Calculated properties

formula, space group, system, theory, result, measured
Na₃Li₂Cu₅O₆F₂, "P2₁/m, #11", -, r²SCAN, D_calc 4.42 g cm⁻³; energy above the convex hull of competing phases 40 meV per atom; E_coh 3.98 eV per atom; total DOS at the Fermi energy 0.14 per eV per atom, -
BaCaScGaSnO₃ (201), "P4/nmm, #129", -, r²SCAN, E_surf 0.8 J m⁻², -
vacancy-ordered double perovskite Cs₂TeCl₆, -, -, r²SCAN, mean atomic volume 33 Å³/atom, volume 31.65 Å³/atom (diffraction)
Ca-Pt-Al compound CaPt₂Al₂, "I4/mmm, #139", (103) facet, r²SCAN, E_surf 1.2 J m⁻², -
rubidium sodium arsenide RbNa₂As, "Pmmn, #59", -, HSE06, computed bandgap energy 0.6 eV, -
cesium zinc americium sulfide CsZnAmS₃, "Cmcm, #63", -, r²SCAN, bulk modulus 27 GPa, -
SrSc₇In₇SnF₄₈, "P1, #1", -, r2SCAN0, net magnetic moment μ 0.0 μB per atom, -
Sc-Pd compound ScPd₃, "P6₃/mmc, #194", -, r²SCAN, mean atomic volume 16 Å³/atom, ScPd3 (Pm-3m): volume 15.63 Å³/atom (diffraction)
(SF₆)(F₂), "C2/m, #12", (221̄) facet, r2SCAN+rVV10, E_surf 0.1 J m⁻², -
Co-Ru-Al compound CoRuAl₂, "P4/mmm, #123", -, r²SCAN, maximum on-site magnetic moment 0.71 μ_B; μ0M 0.00 T; modulus of the electron spin polarization P(EF) 0.00 %; energy by which FM order is favored over the best competing order -8 meV per magnetic atom, -
Mg₄As₂Te, "I4̄m2, #119", -, r²SCAN, D_calc 3.34 g cm⁻³; energy above the convex hull of competing phases 56 meV per atom; E_coh 2.94 eV per atom, -
Ba6Pd5, R-3, (10-14) surface, r²SCAN, work function φ 2.2 eV, -
InSb-IV, Cmcm, (010) surface, RPBE, E_surf 0.2 J m⁻², -
Sr-Pt compound Sr₃Pt₂, "R3̄, #148", (101̄0) facet, r2SCAN+rVV10, work function φ 2.8 eV, -
BeGe3N3F5, P-31m, -, vdW-DF-cx, D_calc 3.67 g cm⁻³; energy above the convex hull of competing phases 93 meV per atom, -
lithium aluminum carbide LiAlC, "Pnma, #62", -, r²SCAN, D_calc 2.55 g cm⁻³; energy above the convex hull of competing phases -60 meV per atom; E_coh 4.50 eV per atom, -
Mg-Pt-Ga compound MgPt₂Ga, "I4/mmm, #139", (112) facet, RPBE, RPBE adsorption energy of Cl -0.63 eV, -
strontium copper oxide SrCu₃O₄, "Cmmm, #65", -, r2SCAN+U, bulk modulus 99 GPa, -
ReSiB (112), "I4mm, #107", -, r²SCAN, E_surf 2.6 J m⁻², -
Zn20Ge2Si18AsN39, P1, -, r²SCAN, D_calc 5.06 g cm⁻³; E_coh 4.74 eV per atom, -
ZnGeO3, C2/m, (100) surface, GGA-PBEsol, IP 7.0 eV, -
bismuth technetium oxide BiTcO₅, "P1̄, #2", -, rev-vdW-DF2, D_calc 5.64 g cm⁻³, -
LiMg₂Al₂PTe₄, "C222₁, #20", -, r²SCAN, shear modulus 16 GPa; modulus of elasticity 43 GPa, -
KLiO, P4/nmm, (001) surface, "HSE06, as a correction to r2SCAN", ionization energy of the lowest-energy surface (HSE06) 1.86 eV; electron affinity (EA) from the HSE06 hybrid functional -2.63 eV, -